{"formula": "SiTiV", "sg": "No. 160", "case": "at a pressure of 12 GPa", "xc": "GGA-PBEsol", "volume change [%]": -7.263}
{"formula": "MoSe2Te2W", "sg": "No. 187", "case": "ε_biax = +1% in the (0001) plane", "xc": "r²SCAN+D3(BJ)", "length of lattice vector a [Å]": 3.450, "lattice parameter c [Å]": 13.49, "mass density [g cm⁻³]": 8.272, "mean nearest-neighbour distance [Å]": 2.635, "d_min(W–first shell) [Å]": 2.708, "maximum first-shell bond length around tungsten [Å]": 2.708}
{"formula": "CoAgAl2", "sg": "P4/mmm", "case": "on the lattice of CoCuAl2", "xc": "r²SCAN+rVV10", "net magnetic moment μ [μB per atom]": 0.16}
{"formula": "N5NbTiW3", "sg": "No. 156", "xc": "GGA-PBE", "E_form [eV/atom]": -0.62}
{"formula": "C6Si5Zr", "sg": "No. 156", "xc": "GFN1-xTB (tight binding)", "volume [Å^3/atom]": 12.2}
{"formula": "Cd3HgS4", "sg": "No. 215", "case": "lattice fixed to that of Cd3HgSe4", "xc": "PET-OMAD-S (machine-learned potential)", "GH [GPa]": 18.82, "aggregate Young's modulus Y (VRH) [GPa]": 47.21, "elastic stiffness c11 [GPa]": 48.11, "elastic stiffness c12 [GPa]": 24.00, "elastic stiffness c44 [GPa]": 25.37, "Voigt-Reuss-Hill Poisson ratio ν_VRH": 0.254}
{"formula": "Ca2FeO6Ta", "sg": "No. 123", "xc": "PET-OMat-S (machine-learned potential)", "lowest zone-centre optic mode frequency (negative when imaginary) [cm-1]": -80.12}
{"formula": "AuBr", "sg": "No. 225", "xc": "LDA", "incompressibility [GPa]": 79}
{"formula": "HfTa2TiSi4", "sg": "R3m", "xc": "MACE-MPA-0 (machine-learned potential)", "E_form [eV/atom]": -0.30}
{"formula": "AuH3Sr", "sg": "No. 221", "xc": "PET-OMat-S (machine-learned potential)", "incompressibility [GPa]": 73}
{"formula": "SnSi7C8", "sg": "P3m1", "case": "-2% uniaxial strain along [0001]", "xc": "GGA-PBEsol", "volume [Å^3/atom]": 10.8}
{"formula": "AlN3Sc2", "sg": "No. 164", "xc": "r²SCAN", "elastic stiffness c33 [GPa]": 505.1, "elastic stiffness c44 [GPa]": 149.6, "Voigt-Reuss-Hill Poisson ratio ν_VRH": 0.217, "longitudinal acoustic velocity (polycrystalline average) [km s⁻¹]": 10.19, "shear sound speed (polycrystalline) [km s⁻¹]": 6.127, "θD from the mean sound velocity [K]": 924.5}
{"formula": "GaInO3", "sg": "No. 155", "case": "+0.75% strain applied along the [0001] axis", "experiment": "unstrained GaInO3 (P63/mmc): volume 11.42 Å³/atom (diffraction)", "xc": "GGA-PBEsol", "volume [Å^3/atom]": 11.3}
{"formula": "Al3Cu2Rh", "sg": "No. 42", "case": "at a pressure of 2.5 GPa", "xc": "r²SCAN", "volume [Å^3/atom]": 13.5}
{"formula": "N2TiZr", "sg": "No. 166", "xc": "GGA-PBEsol", "E_form [eV/atom]": -1.89}
{"formula": "In3Al2NSb4", "sg": "R3m", "xc": "GGA-PBEsol", "mass density [g cm⁻³]": 5.246, "mean nearest-neighbour distance [Å]": 2.554, "length of lattice vector a [Å]": 4.297, "lattice parameter c [Å]": 53.42, "average Sb-site bond length (4 nearest neighbors) [Å]": 2.713}